* In2Al2Se3S3 [C2]: r²SCAN (remark: doubtful: it includes the strain energy of another functional's geometry) ΔH$_{mix}$ relative to InAlS$_{3}$ (R32) and InAlSe$_{3}$ (R32) 8.216 meV atom⁻¹
* zinc-blende MgSe, (110) surface, 16.8 Å film: PBEsol electron affinity 3.65 eV
* Ca$_{3}$Cu$_{2}$O$_{4}$Cl$_{2}$ [I4/mmm], (101) surface, 11.5 Å film: r²SCAN calculated electronic band gap 0.00 eV; vs experimental value: bulk Ca3Cu2O4Cl2 (I4/mmm): band gap = 1.4 eV (single crystal, 77 K, scanning tunnelling spectroscopy)
* Sc$_{2}$InN$_{3}$ [I4/mmm], (110) surface, 4.5 Å film: LDA electron affinity 3.32 eV
* AlGaP2 [P-4m2]: PET-OMat-S (machine-learned potential) volume 20.9 Å³ per atom
* HfNiSn half-Heusler, (110) surface, 4.3 Å film: r²SCAN ionisation energy 4.26 eV
* NbS$_{2}$ [P6$_{3}$/mmc], two-dimensional (2D) nanosheet, 5 layers: LDA electron work function 6.37 eV
* SnGeSSe$_{3}$ [Cm], two-dimensional (2D) nanosheet, 2 layers: HSE06@PBE (remark: doubtful) electron affinity 5.54 eV
* RuPtCoAl3 [P4mm]: PBEsol (remark: doubtful: the average over energy may be far from the value at the Fermi level itself, and can even change the other way) spin polarization P close to the Fermi level 0.86 %
* Cd$_{3}$SSe$_{2}$ [P$\bar{3}$m1], Sb at the S position (SbS), 1 in 4: MS2 (remark: doubtful: it includes the strain energy of another functional's geometry) substitution energy 2.10 eV
* rock-salt NaF [Fm-3m], neutral Na interstitial, 32-atom cell: PBEsol maximum host-atom displacement 0.442 angstrom
* SnSiGe$_{2}$ [Cm]: PBE avg. distance from Ge to its 4 NNs 2.562 angstrom